Computed values

Calculations on Ga₄CaO₇ [C2/c] with r2SCAN yield a magnetization M of 0.0 Bohr magnetons per atom.
Calculations on In₄Sb₂Se₉ [P2₁/m] with r2SCAN+rVV10 yield a magnetization M of 0.0 Bohr magnetons per atom.
With r2SCAN+U, we obtain for TiCu₁₆Sr₇O₂₄ [C2] (remark: the magnetic order is undecided) a magnetization M of 0.0 Bohr magnetons per atom.
Calculations on WV₃In₁₂O₂₈ [Imm2] with r2SCAN (remark: the magnetic order is undecided) yield a magnetization M of 0.0 Bohr magnetons per atom.
With r2SCAN, we obtain for Li2NiO3 [C2/m] a magnetization M of 0.0 Bohr magnetons per atom.
Calculations on YFe2Co2B [Cmmm] with r2SCAN yield a magnetization M of 0.0 Bohr magnetons per atom. When YFe2Co2B (P6/mmm) is measured, the saturation moment per atom is 0.917 μB.
Calculations on La3LuCu28O48 [Fm-3] with r2SCAN+U yield a magnetization M of 0.0 Bohr magnetons per atom.
With r2SCANh, we obtain for ordered GeTe₀.₇₅S₀.₂₅ [P2/c] a magnetization M of 0.0 Bohr magnetons per atom.
With r2SCAN, we obtain for RhSm₂Ge₃ [P6₃/mmc] (remark: 4f moments left out) a magnetization M of 0.0 Bohr magnetons per atom.
With r2SCAN+U+rVV10, we obtain for Ca2VO3 [P-3m1] a magnetization M of 0.0 Bohr magnetons per atom.
With HSE06, we obtain for Al₄GaAgS₈ [P-42m] a magnetization M of 0.0 Bohr magnetons per atom.
Calculations on CrTi₂B₆ [P6/mmm] with r2SCAN (remark: the magnetic order is undecided) yield a magnetization M of 0.0 Bohr magnetons per atom.
With r2SCANh, we obtain for In₁₆CdCa₇O₃₂ [P-43m] a magnetization M of 0.0 Bohr magnetons per atom.
With r2SCAN+D4, we obtain for argentic nitrate [C2/c] a magnetization M of 0.0 Bohr magnetons per atom.
Calculations on TmRu2Si2 [I4/mmm] with r2SCAN (remark: 4f moments left out) yield a magnetization M of 0.0 Bohr magnetons per atom.
With r2SCAN, we obtain for Heusler GaFeCo₂ a magnetization M of 1.3 Bohr magnetons per atom. Experiment gives it a saturation moment per atom of 1.292 μB.